First-principles data

orthorhombic LaFeO3 in Pnma by DFT-PBE (remark: not the ground state) -> density 6.800 g/cm³, mean distance to the nearest neighbour 2.072 Å, lattice constant a 5.520 Å, lattice constant b 7.792 Å, lattice constant c 5.513 Å, mean distance from the Fe site to its 6 nearest neighbours 1.981 Å; vs observed: density 6.63 g/cm³ (orthorhombic), a = 5.56, b = 7.851, c = 5.555 Å (295 K, powder XRD, on the paper's own axes)
rhombohedral ordered Ge0.75Si0.25 in R3m by hybrid DFT (HSE06) -> calculated smallest direct gap 0.902 eV
tetragonal CrNbO4 in I-4m2, under biaxial strain of +2% in the (001) plane by PET-OMat-S (machine-learned potential) -> energy relative to the unstrained cell 10.30 meV/atom, mean in-plane stress, positive in tension 6.496 GPa
rhombohedral ordered Mg0.5Zn0.5O in R-3m, under biaxial strain of +0.75% in the (0001) plane by DFT-PBE -> lattice constant a 3.060 Å, lattice constant c 29.60 Å, density 5.051 g/cm³, mean distance to the nearest neighbour 2.145 Å, shortest distance from Zn to its first shell of neighbours 2.167 Å, longest distance from Zn to its first shell of neighbours 2.177 Å
CuAu-ordered AlInAs2 in P-4m2 by DFT-PBE -> mean electron effective mass 0.06 m_e
NbTi3Si2Ge2 in Pm, +1.5% biaxial strain in the (001) plane by DFT-PBE -> longest distance from Ge to its first shell of neighbours 2.976 Å, strain normal to the (001) plane -1.436 %
WN in C2/m by DFT-PBEsol -> volume 11 Å³/atom; vs observed: WN (P-6m2): volume 10.23 Å³/atom (diffraction)
orthorhombic Ag5CdSn2 in Pmm2, +2% [100] uniaxial strain by DFT-PBEsol -> density of states within about 0.2 eV of the Fermi level 0.266 states/eV per atom, energy relative to the unstrained cell 1.325 meV/atom, uniaxial stress, positive in tension 0.914 GPa